Computed values

crystal  space group  case  method  remark  result  lab value
tetragonal BaCu2Te2  I4/mmm, tetragonal  -  DFT (r2SCAN)  -  ρ_calc 6.67 g/cm³; formation energy ΔE_cp relative to the most competing phases 78 meV/atom; cohesion energy 3.69 eV/atom  -
trigonal Cd2In2LaLu  P3m1, trigonal  -  DFT (PBEsol)  -  ρ_ph(300 K) along the most conductive axis 21.30 micro-ohm cm; electrical resistivity anisotropy ratio (max/min) 3.30; phonon-limited electrical resistivity at 77 K from the Ziman formula 5.78 micro-ohm cm; phonon-limited TCR at 300 K 0.34 % per K; Drude relaxation time at 300 K 34.4 fs; ħω_p (PBEsol) 2.27 eV  -
monoclinic Cs2F4MoO2  Cm, monoclinic  temperature: 300  Boltzmann equation in PET-MAD, on a structure that the potential relaxed and DFT didn't  -  MLIP-BTE fraction of phonon thermal conductivity arising from intermode tunneling at 300 K 25 %; relative contribution of four-phonon processes to the scattering of heat-carrying modes at 300 K, from the Boltzmann transport equation with a machine-learned potential 23 %; MFP below which phonons contribute 50% of κ_lat at 300 K (ML potential, BTE) 5.3 nm  -
orthorhombic KNaPdTe2  Cmc21, orthorhombic  -  DFT (r2SCAN)  -  static dielectric constant ε_0 11.9  -
PdSiSe3  C2/m  -  r2SCAN+rVV10  -  lowest optical phonon frequency 35 cm⁻¹; top of the phonon spectrum at Γ with the LO–TO correction applied 467 cm⁻¹; total hyperbolic bandwidth 49 cm⁻¹; wavenumber of the lowest infrared-active vibration 348 cm⁻¹  -
rhombohedral N4OTi5  R-3m, rhombohedral  -  DFT (r2SCAN)  -  electrical resistivity of a square nanowire 8 nm wide at 300 K (r2SCAN) 51.9 micro-ohm cm  -
rhombohedral BiO3Sr  R3, rhombohedral  -  DFT (r2SCAN)  without LO-TO splitting  highest-frequency Γ mode without LO–TO splitting 533 cm⁻¹  -
tetragonal Ba2HfO4  I4/mmm, tetragonal  -  hybrid DFT (HSE06)  -  calculated direct gap E_g^dir 5.05 eV  -
MgCd4Se5  I-4  -  r2SCAN+rVV10 with independent particles and r2SCAN+rVV10's gap, where absorption reaches 1 per μm  -  E(α = 1 μm⁻¹) 1.49 eV  -
monoclinic CdCsCuI6  P2, monoclinic  -  r2SCAN+rVV10  -  ρ_calc 4.68 g/cm³; formation energy ΔE_cp relative to the most competing phases 77 meV/atom; cohesion energy 2.30 eV/atom  -
trigonal Cd7MgO8  P3m1, trigonal  -  DFT (r2SCAN)  -  ρ_calc 6.23 g/cm³; formation energy ΔE_cp relative to the most competing phases 89 meV/atom; cohesion energy 3.38 eV/atom  -
Na7CdPb  F222  -  DFT (r2SCAN)  -  volume per atom 34.1 Å³ per atom  -
LiHfSe2  P-3m1  -  r2SCAN+rVV10  -  optical transmission window width above the lowest-energy plasmon 0.39 eV; width of the hyperbolic energy window 1.00 eV; C*_ab 19; lightness in CIE L*a*b* colour space 54; CIELAB red–green component -11; CIE b* -15  -
β-trilithium vanadate  -  -  DFT (PBEsol)  -  electron–phonon contribution to dE_g/dT near 300 K (lattice held fixed) -1.055 meV/K; electronic part of the relative permittivity from the PBEsol functional 3.2; PBEsol static relative permittivity ε_r 6.6; mean energy of the infrared-active phonon modes at the PBEsol level 87 meV  static permittivity 6.65 (powder, microwave dielectric measurement)
orthorhombic Li2ZnBr4 (lithium tetrabromozincate)  Pmn21, orthorhombic  -  r2SCAN+rVV10  -  hydrostatic charge constant (d_h) 1.5 pC/N; algebraically smallest principal piezoelectric strain constant under a polar-axis field -10.2 pC/N; largest shear piezoelectric strain constant 20.0 pC/N; maximum thickness-shear electromechanical coupling coefficient k² 6.7 %  -
Co3SnN  Pm-3m  -  DFT (r2SCAN)  -  calculated band gap E_g 0.00 eV  -
tetragonal B2NbO8Ta  I-4m2, tetragonal  -  DFT (r2SCAN)  -  ρ_calc 6.61 g/cm³; formation energy ΔE_cp relative to the most competing phases 0 meV/atom; cohesion energy 6.99 eV/atom  -
Hg2B5O9Cl·H2O  P1  -  DFT (PBEsol)  -  ρ_calc 5.08 g/cm³  -
cubic Cd6O8Pt  Fm-3m, cubic  -  hybrid DFT (HSE06)  -  total magnetic moment per atom 0.00 μB/atom  -
PbMgSe2  P3m1  -  rev-vdW-DF2  -  calculated band gap E_g 1.53 eV  -
rhombohedral Ba3Bi4KO12  R-3m, rhombohedral  -  DFT (r2SCAN)  -  calculated band gap E_g 0.00 eV  -
trigonal AsPSe3  P3, trigonal  gap: HSE06, wavelength: 589, thickness: 50  an independent-particle absorption spectrum (r2SCAN, shifted to HSE06's gap)  -  calculated optical absorption edge minus bandgap 0.10 eV; optical constant n at 589 nm 5.27; birefringence at a wavelength of 589 nm 1.261  -
tetragonal Hg2MgSr  P4/mmm, tetragonal  -  r2SCAN, for the best-conducting or the mean polarisation  -  lowest plasmon excitation energy (polarization-averaged or polarized along the best-conducting direction) 7.30 eV  -
tetragonal AgCr2Li3O8  P-4, tetragonal  -  the Bethe-Salpeter equation (on r2SCAN's bands)  -  E_b^BSE (lowest singlet exciton) 1.730 eV; splitting between the lowest singlet and the lowest bright exciton 287 meV; total oscillator strength f_tot of the first bright exciton 0.73 per nm³; first bright exciton's oscillator strength in its most strongly absorbed polarisation 1.1 per nm³; E(S_1) − E(T_1) 256.1 meV  -
orthorhombic Sb2O3 (diantimony trioxide)  Pmn21, orthorhombic  -  r2SCAN+rVV10  -  volume per atom 17.5 Å³ per atom  Sb2O3 (Fd-3m): volume 17.10 Å³/atom (diffraction)
monoclinic Gd2LiS3  C2/c, monoclinic  -  DFT (r2SCAN)  -  total magnetic moment per atom 0.00 μB/atom  -
tetragonal KAgF4 (potassium tetrafluoroargentate)  I4/mcm, tetragonal  -  DFT (r2SCAN)  -  total magnetic moment per atom 0.00 μB/atom  -
tetragonal K2PtBr4 (potassium bromoplatinite)  P4/mmm, tetragonal  -  hybrid DFT (HSE06)  -  calculated band gap E_g 2.75 eV  -
rhombohedral CTeTh2  R-3m, rhombohedral  -  vdW-DF3-opt2  -  calculated band gap E_g 0.00 eV  -
ε-diiron nitride  -  -  DFT (r2SCAN)  -  ρ_calc 6.90 g/cm³; formation energy ΔE_cp relative to the most competing phases 102 meV/atom; cohesion energy 4.71 eV/atom; density of states at the Fermi level 0.47 per eV per atom  Fe2N (phase not stated): density 7.08 g/cm³ (X-ray density)
cubic La6PbTl  Fm-3m, cubic  -  DFT (r2SCAN)  -  ρ_calc 7.84 g/cm³; formation energy ΔE_cp relative to the most competing phases -1 meV/atom; cohesion energy 3.97 eV/atom; density of states at the Fermi level 1.07 per eV per atom  -
orthorhombic GaNaPt  Pnma, orthorhombic  -  DFT (r2SCAN)  -  calculated band gap E_g 0.00 eV  -